C₁₀H₁₄B₂Cl₄MnN₂O₄ in P1̄ was studied in r²SCAN+rVV10, where its computed bandgap energy equals 1.28 eV. LaCu2SnN in Cmcm was studied in DFT (r2SCAN), where its computed bandgap energy equals 0.00 eV. Within hybrid DFT (HSE06), CsEuW₂O₈ in C2/c is found to have a computed bandgap energy of 2.98 eV. Within hybrid DFT (HSE06), MgFeCl5 in C2/c is found to have a computed bandgap energy of 3.01 eV. K₂SnSb₂Se₆ in P3̄ was studied in hybrid DFT (HSE06), where its computed bandgap energy equals 1.23 eV. Within hybrid DFT (HSE06), CsAuBr₂F in I4/mmm is found to have a computed bandgap energy of 0.43 eV. Rb₃AgI₂ in I4/mmm was studied in hybrid DFT (HSE06), where its computed bandgap energy equals 2.19 eV. LiPdPSe₄ in I4/mcm was studied in DFT (r2SCAN), where its computed bandgap energy equals 0.84 eV. TeSe in Fm3̄m was studied in hybrid DFT (HSE06), where its computed bandgap energy equals 0.00 eV. As measured, Se0.5Te0.5 (alloy, P3121) has an optical gap of 0.75 eV (approximate, nominal composition, optical absorption). Within hybrid DFT (HSE06), silver aluminum selenide (AgAlSe₂) in R3̄m is found to have a computed bandgap energy of 1.78 eV. When AgAlSe2 (I-42d) is measured, the band gap is 2.55 eV. Within r²SCAN+U, Sr2Cu2CoAlO7 in Ima2 is found to have a computed bandgap energy of 1.31 eV. Ba₃Fe₂InO₉ in P3̄m1 was studied in hybrid DFT (HSE06), where its computed bandgap energy equals 0.00 eV.